DFT results

Formula; Symmetry; Case; Functional; Remark; Result; measured
orthorhombic Ag2AuSn; #59; -; PBEsol; -; density of states within about 0.2 eV of the Fermi energy 0.293 states/eV per atom; -
ZrSe2; -; 2D sheet; RPBE; -; average two-dimensional elastic modulus E_2D 59.74 N/m; -
rhombohedral InAlO3; #155; (0001) biaxial strain, ε = +1%; GW (G₀W₀@PBE); -; calculated minimum direct energy gap 4.396 eV; -
orthorhombic Mo3VS8; #44; uniaxial strain ∥ [001]: +0.5%; PBE+D3(BJ); -; "unit-cell edge length a 3.143 angstrom; cell length b 23.70 angstrom; lattice constant c 5.484 angstrom; theoretical density 4.839 g cm⁻³; mean distance to the closest neighbouring atom 2.375 angstrom; shortest center-to-vertex distance in the S coordination polyhedron 2.338 angstrom"; -
2H-PbI2; #164; +3% biaxial (0001) strain at constant perpendicular cell length; rev-vdW-DF2; -; "strain energy 7.644 meV atom⁻¹; average in-plane normal stress (+ tensile, − compressive) 0.909 GPa"; -
PbSiCTe; R3m; -; LDA; without LO-TO splitting; ω_max(Γ) 919 cm⁻¹; -
trigonal ordered CdSe0.5Te0.5; #156; (11-20) biaxial strain, ε = -0.5%; PBE; -; calculated band gap E_g 0.34 eV; -
BaHgO2; R-3m; -; LDA; -; hole eff. mass (directional harmonic avg.) 1.164 m_0; -
hexagonal MoP; -; (0001) biaxial strain, ε = +2.4%; PET-OMat-S (machine-learned potential); without LO-TO splitting; ω_max(Γ) 388 cm⁻¹; unstrained MoP (P-6m2): highest zone-centre phonon = 409 cm⁻¹ (single crystal, Raman at room temperature)
monoclinic Al3As2Sb; #8; (001) biaxial strain, ε = +1%; LDA; doubtful; hole eff. mass (directional harmonic avg.) 0.226 m_0; -
rhombohedral ordered Ge1.5Si1.5N4; #146; (0001) biaxial strain, ε = +0.75%; PET-OMat-S (machine-learned potential); -; "strain energy 1.789 meV atom⁻¹; average in-plane normal stress (+ tensile, − compressive) 3.589 GPa"; -
tetragonal Tl2InSbS4; #111; -; PET-OMAD-S (machine-learned potential); -; "largest normal-mode wavenumber at the simulation cell's Brillouin-zone center 339.6 cm⁻¹; total-energy difference E − E(ordered I-42m) 0.540 meV atom⁻¹"; -
hexagonal LiAuS; #194; -; BLYP; -; atomic volume 20.4 A^3/atom; LiAuS (Fddd): volume = 18.69 Å³/atom (153 K, diffraction)
tetragonal LiBGeO4; #82; (001) biaxial strain, ε = -1.2%; SevenNet-0 (machine-learned potential); -; "strain energy 1.141 meV atom⁻¹; average in-plane normal stress (+ tensile, − compressive) -1.474 GPa"; -
hexagonal MoSSe; #186; (0001) biaxial strain, ε = +2.4%; MACE-MPA-0+D3(BJ) (machine-learned potential); -; atomic volume 19.5 A^3/atom; -
trigonal CdZn3S2Se2; #156; -; SevenNet-l3i5 (machine-learned potential); -; "elastic modulus C44 16.97 GPa; ν (Hill average) 0.344; speed of sound (longitudinal, polycrystalline) 4.231 km s⁻¹; transverse elastic wave velocity in the polycrystal 2.062 km s⁻¹; Debye temperature derived from elastic moduli 241.4 K"; -
MgSnAs2; R3m; -1.5% uniaxial strain along [11-20]; PBEsol; -; atomic volume 27.4 A^3/atom; -
α-PbO2-type SnO2; #60; -; SCAN; -; atomic volume 11.9 A^3/atom; SnO2 (P42/mnm): volume = 11.92 Å³/atom (diffraction)
tetragonal FePtNi6; #123; (001) biaxial strain, ε = +4.5%; PET-OMat-S (machine-learned potential); -; "strain energy 28.49 meV atom⁻¹; average in-plane normal stress (+ tensile, − compressive) 7.756 GPa"; -
orthorhombic ZrTiN; #65; uniaxial strain ∥ [010]: -2%; LDA; -; density of states within about 0.2 eV of the Fermi energy 0.541 states/eV per atom; -
cubic Ni3Al; #225; -; EAM (force field); -; lowest optical-branch frequency at the BZ center (negative for an imaginary mode) 226.6 cm⁻¹; -
NbSb2; C2/m; +0.8% biaxial strain in the (010) plane; PBEsol; -; atomic volume 22.4 A^3/atom; unstrained NbSb2 (C2/m): volume = 22.25 Å³/atom (130 K, diffraction)
δ-MoN; P63mc; -4.5% uniaxial strain along [0001], other dimensions held; PBEsol; -; "mean distance to the closest neighbouring atom 2.098 angstrom; shortest center-to-vertex distance in the N coordination polyhedron 2.088 angstrom; longest N bond length in the first coordination shell 2.147 angstrom"; -
HfAuGa; P-6m2; +1.5% biaxial strain in the (0001) plane; PET-OMat-S (machine-learned potential); -; atomic volume 18.3 A^3/atom; -
triclinic WO3; #1; (001) biaxial strain, ε = -0.75%; PBE; -; "strain energy 0.734 meV atom⁻¹; average in-plane normal stress (+ tensile, − compressive) -0.832 GPa"; -
Li2TiMn3O8; Cmc21; -; PBE+U; -; "unit-cell edge length a 5.776 angstrom; cell length b 10.50 angstrom; lattice constant c 9.533 angstrom"; -
beta-tin Si; I41/amd; -; PET-MAD-S 1.6 (machine-learned potential); -; atomic volume 15.2 A^3/atom; Si (Fd-3m): volume = 20.02 Å³/atom (diffraction)
WSSe; -; 2D sheet, isotropic in-plane strain of +0.75%; CHGNet 0.3.0 (machine-learned potential); without LO-TO splitting; ω_max(Γ) 367 cm⁻¹; -
tetragonal LaLuAl2O6; #121; (001) biaxial strain, ε = -1.5%; PET-OMat-S (machine-learned potential); -; "strain energy 4.780 meV atom⁻¹; average in-plane normal stress (+ tensile, − compressive) -4.967 GPa"; -
rhombohedral Li2TaAsO6; #146; -; PBE; -; atomic volume 9.8 A^3/atom; -
orthorhombic NbIrSi; #62; -; PBEsol; -; atomic volume 14.6 A^3/atom; volume = 14.76 Å³/atom (diffraction)
wurtzite AlN; P63mc; +1% uniaxial strain along [0001]; PBEsol+D3(BJ); -; calculated minimum direct energy gap 4.198 eV; unstrained AlN (wurtzite, P63mc): band gap = 6.2 eV (298 K)